{"formula": "ZnSnPAs", "sg": "P3m1", "xc": "GGA-PBEsol", "volume per atom [A^3/atom]": 23.6}
{"formula": "AgAuO", "sg": "Cmme", "case": "+1.6% uniaxial strain along [100]", "xc": "GGA-PBEsol", "hole effective mass mh* harmonically averaged over directions [m_0]": 0.257, "strain energy [meV/atom]": 0.373, "σ (uniaxial, tension positive) [GPa]": 0.445}
{"formula": "alpha-molybdenum diboride", "xc": "r²SCAN", "volume per atom [A^3/atom]": 8.7, "experimental value": "volume = 8.27 Å³/atom (diffraction)"}
{"formula": "ZrTi2SnS8", "case": "two-dimensional crystal, +2% biaxial strain in its plane", "xc": "PW91", "ionization potential (IP) [eV]": 6.34}
{"formula": "Sn3GeSi2N8", "sg": "Pm", "case": "+3% biaxial strain in the (001) plane", "xc": "MACE-MPA-0 (machine-learned potential)", "volume per atom [A^3/atom]": 14.4}
{"formula": "TiSiC2", "sg": "P6_3mc", "xc": "GGA-PBE", "volume per atom [A^3/atom]": 11.8}
{"formula": "Cu2NF", "sg": "P-4m2", "xc": "r²SCAN+rVV10", "volume per atom [A^3/atom]": 11.4}
{"formula": "MoSeTe", "sg": "P63mc", "xc": "rVV10", "volume per atom [A^3/atom]": 23.8}
{"formula": "Ag3Zn3SnGe", "sg": "Pm", "case": "on the lattice of Pd3Zn3SnGe", "xc": "GGA-PBEsol", "average nearest-neighbor distance ⟨dNN⟩ [Å]": 2.676, "⟨dNN⟩ (Ag site, 12-fold coordination) [Å]": 2.786}
{"formula": "K2Ca2Cl5Br", "sg": "Cmmm", "xc": "rev-vdW-DF2", "remark": "without LO-TO splitting", "highest optical phonon frequency at Γ [cm-1]": 287}
{"formula": "Ga3AlO6", "sg": "Cm", "case": "+1% uniaxial strain along [010]", "xc": "PET-OMat-S+D3(BJ) (machine-learned potential)", "volume per atom [A^3/atom]": 10.4}
{"formula": "BaSrTi2O6 (BST50)", "sg": "P4/mmm", "xc": "GGA-PBE", "remark": "doubtful", "hole effective mass mh* harmonically averaged over directions [m_0]": 1.180}
{"formula": "Mg2Zn2Se3Te", "sg": "P3m1", "case": "on the lattice of Mg2Cd2Se3Te", "xc": "GGA-PBE", "average nearest-neighbor distance ⟨dNN⟩ [Å]": 2.652, "⟨dNN⟩ (Zn site, 4-fold coordination) [Å]": 2.660}
{"formula": "TaSbS5", "sg": "I4mm", "xc": "MACE-MPA-0 (machine-learned potential)", "remark": "without LO-TO splitting", "highest optical phonon frequency at Γ [cm-1]": 443}
{"formula": "MgCdZnO3", "sg": "Cm", "case": "at 4 GPa", "xc": "LDA", "CBM effective mass [m_0]": 0.17}
{"formula": "MnFePtPd", "sg": "Cmmm", "case": "-2% biaxial strain in the (001) plane", "xc": "GGA-PBEsol", "a-axis length [Å]": 7.497, "b lattice parameter [Å]": 10.36, "c-axis lattice parameter [Å]": 2.765, "mass density [g/cm3]": 12.75, "average nearest-neighbor distance ⟨dNN⟩ [Å]": 2.558, "min. Mn–1NN distance [Å]": 2.591}
{"formula": "Ga3PAs2", "sg": "P6_3mc", "case": "+0.8% biaxial strain in the (10-10) plane", "xc": "GGA-PBE", "CBM effective mass [m_0]": 0.03}
{"formula": "V3B4", "sg": "Immm", "case": "+1.6% biaxial strain in the (001) plane, other dimensions held", "xc": "LDA", "electronic density of states near the Fermi level (within about 0.2 eV) [states/eV per atom]": 0.409, "strain energy [meV/atom]": 9.869, "mean in-plane stress σ∥ (positive = tensile) [GPa]": 11.47}
{"formula": "HfSi (hafnium monosilicide)", "sg": "Fm-3m", "xc": "PET-OMAD-S (machine-learned potential)", "volume per atom [A^3/atom]": 18.5, "experimental value": "HfSi (Pnma): volume = 16.97 Å³/atom (diffraction)"}
{"formula": "In3Al2GaSe6", "case": "two-dimensional crystal, +1.5% biaxial strain in its plane", "xc": "PBE0@PBE", "theoretical Eg^dir [eV]": 3.225}
{"formula": "GeSi2O6", "sg": "C222", "xc": "AM05", "remark": "doubtful", "hole effective mass mh* harmonically averaged over directions [m_0]": 3.007}
{"formula": "InGa3Se2S2", "sg": "P3m1", "case": "+2% biaxial strain in the (0001) plane", "xc": "PBE+D3(BJ)", "theoretical Eg^dir [eV]": 0.533}
{"formula": "WMoSe4", "sg": "P-3m1", "xc": "LDA", "volume per atom [A^3/atom]": 19.8}
{"formula": "CaS (calcium sulfide)", "sg": "Fm-3m", "case": "on the lattice of CaSe", "xc": "r²SCAN", "mean clamped-ion dielectric constant": 4.388, "n_avg (long-wavelength limit, mean over directions)": 2.095, "optical birefringence (extraordinary minus ordinary)": 0.000}
{"formula": "PbSi2N4", "sg": "Cc", "xc": "GGA-PBE", "hole effective mass mh* harmonically averaged over directions [m_0]": 1.231}
{"formula": "Au3PdCu4Sn4", "sg": "Amm2", "xc": "GGA-PBE", "electronic density of states near the Fermi level (within about 0.4 eV) [states/eV per atom]": 0.301}
{"formula": "CsCl-type VMn", "xc": "GGA-PBEsol", "volume per atom [A^3/atom]": 11.4, "experimental value": "volume = 12.19 Å³/atom (diffraction)"}
{"formula": "SnPtS4", "case": "two-dimensional crystal", "xc": "HSE06@PBE", "E_vac − E_CBM [eV]": 4.65}
{"formula": "AgGaSSe", "sg": "Pm", "case": "-1.5% biaxial strain in the (010) plane", "xc": "LDA", "theoretical energy gap [eV]": 0.00, "experimental value": "AgGaSSe (alloy, I-42d): band gap = 2.33 eV (nanostructure, UV-vis absorption edge extrapolation)"}
{"formula": "2H-gallium antimonide", "xc": "r²SCAN", "volume per atom [A^3/atom]": 28.8}
{"formula": "C (carbon)", "sg": "Fd-3m", "xc": "GGA-PBE", "remark": "without LO-TO splitting", "highest optical phonon frequency at Γ [cm-1]": 1289, "experimental value": "highest zone-centre phonon = 1332 cm⁻¹ (diamond, single crystal, T2g, Raman)"}
{"formula": "BN (boron nitride)", "sg": "F-43m", "case": "+2% biaxial strain in the (001) plane", "xc": "PBE+D4", "static εr": 7.1, "experimental value": "unstrained BN (zincblende, F-43m): static permittivity = 7.1"}